Simulation summary

| Compound | Symmetry | System | Functional | Remark | Result | expt. |
|---|---|---|---|---|---|---|
| ordered CoGa0.8Al0.2 | P4/mmm, no. 123 | - | r2SCAN+rVV10 | - | volume 11.4 Å³ per atom | - |
| ZrNb3Pt8 | Immm | - | HSE06 hybrid DFT | - | calculated band gap 0.00 eV | - |
| RhV3Hf2 | R-3m, no. 166 | - | r2SCAN+SOC | - | volume 16.1 Å³ per atom | - |
| Pb3SeO6 | R-3 | - | SevenNet-l3i5 (machine-learned potential) | - | bulk modulus 70 GPa | - |
| Ga3As2Sb | P31m, no. 157 | - | PET-OMat-S+D3(BJ) (machine-learned potential) | - | volume 24.8 Å³ per atom | - |
| RhCo | Pnma, no. 62 | - | PET-OMat-S (machine-learned potential) | - | volume 12.7 Å³ per atom | - |
| VSiC2 | R3m, no. 160 | - | rSCAN | - | volume 10.9 Å³ per atom | - |
| ZnCaGe | P63/mmc, no. 194 | - | DFT-LDA | - | density of states within about 0.2 eV of the Fermi level 0.244 states/eV per atom | - |
| hexagonal La2O2S | - | (0001)-plane biaxial strain: +1.5% | DFT-LDA | - | volume 19.3 Å³ per atom | unstrained La2O2S (P-3m1): volume 19.70 Å³/atom (diffraction) |
| Ni6FeGe | P4/mmm, no. 123 | - | MACE-MPA-0 (machine-learned potential) | - | energy of formation -0.17 eV per atom | - |
| Ta4InC2As | P-6m2 | - | PET-OMat-S (machine-learned potential) | - | elastic constant C44 130.3 GPa; Poisson's ratio (Hill average) 0.247; longitudinal speed of sound in a polycrystal 5.045 km/s; transverse speed of sound in a polycrystal 2.924 km/s; elastic Debye temperature 390.3 K | - |
| Ni3Co5Ru2 | P3m1, no. 156 | - | WC | - | net moment 0.92 μB per atom | - |
| InLa2O2 | I4/mmm, no. 139 | - | HSEsol | - | volume 23.9 Å³ per atom | - |
| InLuSr2Te4 | P2/m, no. 10 | ordered, space group P2/m, 46% unlike pairs | DFT (PBEsol) | - | volume 33.2 Å³ per atom | - |
| Al2CoIr | P4/mmm, no. 123 | (001)-plane biaxial strain: +3% | PBEsol+DMFT | - | largest lasting moment of a d shell in the paramagnet 0.273 μB; largest instantaneous moment of a d shell 1.366 μB; mass enhancement of the quasiparticles 1.519 | - |
| Ga4CaO7 | C2/c, no. 15 | +2.4% axial strain along [100] at fixed cross-section | r2SCAN meta-GGA | - | mean electron mass 0.36 electron masses | - |
| ZrTiV3Co | R3m | - | r2SCAN meta-GGA | - | energy of formation -0.11 eV per atom | - |
| CdNbF6 | Fm-3m | - | r2SCAN meta-GGA | - | energy of formation -2.88 eV per atom | - |
| ordered KBr0.5I0.5 | P4/mmm, no. 123 | - | vdW-DF3-opt2 | without LO-TO splitting | top optical phonon 142 cm⁻¹ | - |
| Ga5Ru2Sr | Immm, no. 71 | applied [010]–[100] shear of +3% | CHGNet 0.3.0 (machine-learned potential) | doubtful: it relaxed to a cell whose proportions differ from the given one's by over 8% | energy relative to the unstrained cell 0.504 meV/atom; shear stress 0.299 GPa | - |
| Cu2ScYO2Se2 | P4mm, no. 99 | - | r2SCAN meta-GGA | - | mean electron mass 2.04 electron masses | - |
| Au3CoTi4 | P4/mmm, no. 123 | - | r2SCAN meta-GGA | - | volume 16.1 Å³ per atom | - |
| AuCl3 | P21/c, no. 14 | - | r2SCAN+D3(BJ) | - | volume 25.9 Å³ per atom | volume 26.81 Å³/atom (diffraction) |
| Sn2HfS2Se4 | P3m1, no. 156 | - | r2SCAN+D3(BJ) | - | elastic constant C13 10.23 GPa; elastic constant C33 30.66 GPa; elastic constant C44 8.62 GPa; Poisson's ratio (Hill average) 0.238 | - |
| BaSr2MgP2O | I4mm | - | DFT (PBEsol) | - | volume 24.8 Å³ per atom | - |
| AuHf3 | P4/mmm, no. 123 | - | r2SCAN+rVV10 | doubtful: it includes the strain energy of another functional's geometry | energy of formation -0.32 eV per atom | - |
| Mn2Pd3Al | P4mm | spins alternating (001) planes | DFT (PBEsol) | - | density of states within about 0.4 eV of the Fermi level 0.549 states/eV per atom; spin polarisation near the Fermi level 11.77 %; largest spin moment on one atom 3.642 μB; energy relative to the ferromagnetic start 14.52 meV per Mn atom | - |
| K3NiO2 | P42/mnm | - | HSE06 hybrid DFT | - | largest spin moment on one atom 0.933 μB | - |
| Co3MnHf2 | R-3m, no. 166 | - | DFT-LDA | - | bulk modulus 222 GPa | - |
| Ti2CSb | P63/mmc, no. 194 | - | OFR2 | - | volume 14.7 Å³ per atom | - |
| Ga4BAs4Sb | R3m, no. 160 | - | DFT (PBEsol) | - | density of states within about 0.2 eV of the Fermi level 0.062 states/eV per atom | - |
| NdY2O4Cl | P4/mmm | - | r2SCAN meta-GGA | doubtful: the cell isn't fully relaxed | volume 17.4 Å³ per atom | - |